First-principles data

r2SCAN run on ScO2 in C2/m, +1.2% biaxial strain in the (001) plane finished: electron effective mass = 1.61 m₀
WC run on ZrScFe7 in Cm finished: near-Fermi-level density of states (DOS, window half-width ≈ 0.2 eV) = 0.716 states/eV per atom, spin polarisation near the Fermi level = -18.89 %, largest local magnetic moment (spin contribution) = 2.365 μ_B
v2-sregTM run on LiS8 in Cm, at 3 GPa finished: near-Fermi-level density of states (DOS, window half-width ≈ 0.2 eV) = 0.199 states/eV per atom
r2SCAN run on Pd10SeS7 in P1 finished: cell volume per atom = 17.1 Å³ per atom
r2SCAN run on IrGa2O6 in Pnnm, -1% uniaxial strain along [100] finished: near-Fermi-level density of states (DOS, window half-width ≈ 0.4 eV) = 0.451 states/eV per atom, strain energy E_s = 0.390 meV/atom, applied uniaxial stress (σ > 0 for tension) = -0.818 GPa
PBEsol run on Ag3InSnBi in R3, +4.5% shear strain between [0001] and [1-100] (remark: doubtful: the cells may differ in a second way, such as a distortion that only some of them made, so their differences needn't come from the stated change) finished: strain energy E_s = -0.015 meV/atom, tangential stress = 0.169 GPa
SevenNet-l3i5 (machine-learned potential) run on CrPt6Pb in P4/mmm finished: cell volume per atom = 16.4 Å³ per atom
r2SCAN run on Gd6TaO12 in R-3 finished: formation energy from the elements = -3.61 eV/atom
r²SCANh run on Zn2NF (zinc nitride fluoride) in I4_1/amd finished: calculated minimum direct band gap = 1.643 eV
PBEsol run on Ru2AlB2 in Cmmm finished: density = 7.981 g/cm3, average nearest-neighbour interatomic distance = 2.130 Å, lattice constant a = 2.931 Å, unit cell dimension b = 12.73 Å, lattice parameter c = 2.798 Å, average nearest-neighbor distance at the 6-coordinate Ru site = 2.251 Å
r2SCAN run on InSbF6 in C2/m finished: formation energy from the elements = -2.57 eV/atom
PBEsol run on Cu3AsS4 in P-43m finished: cell volume per atom = 17.9 Å³ per atom [expt.: Cu3AsS4 (Pmn21): volume 18.27 Å³/atom (diffraction)]
r2SCAN run on Co6AlGa in P4/mmm, +1.5% biaxial strain in the (110) plane finished: near-Fermi-level density of states (DOS, window half-width ≈ 0.2 eV) = 0.605 states/eV per atom, spin polarisation near the Fermi level = -47.59 %, largest local magnetic moment (spin contribution) = 1.763 μ_B
HISS run on Hf5C4O in Immm finished: cell volume per atom = 12.3 Å³ per atom
vdW-DF-cx run on Ti2ZnN in P6_3/mmc, +3.38% shear strain between [0001] and [11-20] finished: near-Fermi-level density of states (DOS, window half-width ≈ 0.2 eV) = 0.557 states/eV per atom
mBJ run on BaGa2HfO6 in P4/mmm finished: electron effective mass = 0.73 m₀
SevenNet-0+D3(BJ) (machine-learned potential) run on Bi2Se3 (bismuth triselenide) in C2/m, at 1 GPa finished: cell volume per atom = 26.4 Å³ per atom [expt.: Bi2Se3 (R-3m) at ambient pressure: volume 28.38 Å³/atom (diffraction)]
HSE06 run on ilmenite-type zinc tin trioxide, at 10 GPa finished: calculated minimum direct band gap = 3.741 eV, reciprocal of the direction-averaged inverse hole effective mass = 2.821 m₀ [expt.: ZnSnO3 (R-3) at ambient pressure: band gap 3.7 eV (powder, optical absorption)]
HSEsol run on GaAl3As4 in R3m finished: calculated minimum direct band gap = 2.024 eV [expt.: Ga0.25Al0.75As (alloy, F-43m): smallest direct gap 2.42 eV (300 K, Schottky barrier photoresponse)]
vdW-DF-C09 run on MnBi2FeO6 in R-3 finished: total magnetic moment per atom = 0.70 Bohr magnetons per atom
LDA run on chalcopyrite lithium indium ditelluride finished: cell volume per atom = 31.0 Å³ per atom
HSE06 run on UAuCu4 in F-43m, +1.6% uniaxial strain along [001] (remark: not the ground state) finished: total magnetic moment per atom = 0.35 Bohr magnetons per atom
HLE17 run on Sc4BiSe3 in Pmmm, -1.2% uniaxial strain along [010] finished: calculated band gap E_g = 0.00 eV
PET-MAD-S 1.6 (machine-learned potential) run on NaTaF6 (sodium hexafluorotantalate) in P4_2/mcm finished: G_H = 4.53 GPa, E_Hill = 12.98 GPa, C11 = 56.69 GPa, C12 = 26.08 GPa, C13 = 19.74 GPa, C33 = 46.45 GPa
vdW-DF-cx run on Nb8CuNi3Pt12 in R-3m (remark: doubtful: it includes the strain energy of another functional's geometry) finished: formation energy from the elements = -0.31 eV/atom
r2SCAN run on Ta2W3TiC6 in P4mm finished: calculated band gap E_g = 0.00 eV
HSE06 run on HgZnSSe in P6_3mc finished: formation energy from the elements = -0.55 eV/atom
HSE06+D3 run on C7H4BrNO in P2_1, at 2 GPa finished: lattice constant a = 3.655 Å, unit cell dimension b = 9.272 Å, lattice parameter c = 8.749 Å, density = 2.236 g/cm3, average nearest-neighbour interatomic distance = 1.229 Å, smallest first-neighbour distance of carbon = 1.077 Å [expt.: C7H4BrNO (P21): a = 3.826, b = 9.615, c = 8.996 Å (single crystal, 100 K, single-crystal diffraction, on the paper's own axes)]
r2SCAN run on Si2GeC3 in Cm, +1.6% biaxial strain in the (100) plane (remark: doubtful) finished: strain energy E_s = 9.530 meV/atom
PBEsol+DMFT run on FeNi9Cu2 in P4/mmm, -1.2% uniaxial strain along [001] finished: largest persistent d-electron local moment in the paramagnet = 2.486 μ_B, largest instantaneous d-shell moment m_inst = 2.722 μ_B
r2SCAN run on MnCr2Co5 in Cmmm finished: elastic-constant Debye temperature T_D = 665.7 K
r²SCAN+D3(BJ) run on C4H4GaI3N2 in P-1, -2.4% biaxial strain in the (010) plane finished: electron effective mass = 4.35 m₀